Computed values

At the r2SCAN0 level, tetragonal Mg$_{3}$BN$_{3}$ (No. 123) (under biaxial strain of +3% in the (001) plane, other dimensions fixed) shows a calculated band gap E$_{g}$ of 2.08 eV. At the revM06 level, triclinic Na$_{2}$YAuI$_{5}$Br (No. 1) shows a calculated band gap E$_{g}$ of 5.26 eV. According to GGA-PBEsol, triclinic CdGaAlSSe$_{3}$ (No. 1) (under biaxial strain of +2% in the (001) plane, other dimensions fixed) has a calculated band gap E$_{g}$ of 1.82 eV. According to DFT-LDA, orthorhombic Zr$_{2}$CoIr$_{3}$In$_{2}$ (No. 21) (under biaxial strain of +3% in the (010) plane, other dimensions fixed) has a calculated band gap E$_{g}$ of 0.00 eV. At the r2SCAN+SOC level, YRhAuCu (Pmmm) shows a calculated band gap E$_{g}$ of 0.00 eV. According to HSE, BaYCu2Ge2 (P-3m1) has a calculated band gap E$_{g}$ of 0.00 eV. At the r2SCAN+rVV10 level, LiZn2InO4 (I-42m) shows a calculated band gap E$_{g}$ of 1.49 eV. When CuSeO3 (phase not stated) is measured, the band gap is 3.9 eV. According to rVV10, triclinic CuSeO$_{3}$ (No. 2) (remark: not the ground state) has a calculated band gap E$_{g}$ of 0.17 eV. According to r²SCAN, cubic Co$_{8}$N (No. 225) (at the lattice parameters of Mn$_{8}$N) has a calculated band gap E$_{g}$ of 0.00 eV. According to HSEsol, tetragonal RuSi$_{2}$ (No. 140) has a calculated band gap E$_{g}$ of 0.00 eV. According to HSE, monoclinic Ti$_{2}$Nb$_{4}$N$_{3}$ (No. 8) has a calculated band gap E$_{g}$ of 0.00 eV. According to HSE, rhombohedral Sc$_{4}$Au$_{3}$Cd (No. 166) (under 3 GPa pressure) has a calculated band gap E$_{g}$ of 0.00 eV. Experiment gives unstrained PtAl2 (Fm-3m) a band gap of 0 eV (a metal, no gap). At the HSE level, fluorite-type PtAl$_{2}$ (No. 225) (applied [001]–[110] shear of +2.25%) shows a calculated band gap E$_{g}$ of 0.00 eV. At the AM05 level, Lu2CrAuC (P4/mmm) (at 4 GPa) shows a calculated band gap E$_{g}$ of 0.00 eV. As measured, Ni3In (P63/mmc) has a band gap of 0 eV (a metal, no gap). According to AM05, L12 Ni$_{3}$In has a calculated band gap E$_{g}$ of 0.00 eV. According to rev-vdW-DF2, Al2NP (R3m) (-3.6% biaxial strain in the (0001) plane) has a calculated band gap E$_{g}$ of 0.00 eV. At the HSE level, tetragonal In$_{4}$AlP$_{4}$As (No. 119) shows a calculated band gap E$_{g}$ of 1.49 eV. At the r²SCAN level, ReIr5 (Cmmm) (+3% biaxial strain in the (001) plane, other dimensions held) shows a calculated band gap E$_{g}$ of 0.00 eV. At the r2SCANh level, triclinic AgMnInTe$_{3}$ (No. 1) (under biaxial strain of +3% in the (100) plane, other dimensions fixed) shows a calculated band gap E$_{g}$ of 1.16 eV. At the DD-PBE0 level, triclinic In$_{2}$AlGaSe$_{6}$ (No. 1) shows a calculated band gap E$_{g}$ of 1.89 eV. At the optB88-vdW level, orthorhombic In$_{2}$Al$_{3}$As$_{3}$P$_{2}$ (No. 44) (under 8 GPa pressure) shows a calculated band gap E$_{g}$ of 1.17 eV. According to DFT-LDA, tetragonal CuScCl$_{4}$ (No. 82) has a calculated band gap E$_{g}$ of 2.47 eV. Experimentally, ZrO2 (P21/c) at ambient pressure has a band gap of 5.3 eV. According to HSE03, monoclinic ZrO$_{2}$ (under 10 GPa pressure) has a calculated band gap E$_{g}$ of 5.49 eV. According to HSE03, tetragonal Ag$_{2}$ZnIn (No. 119) has a calculated band gap E$_{g}$ of 0.00 eV.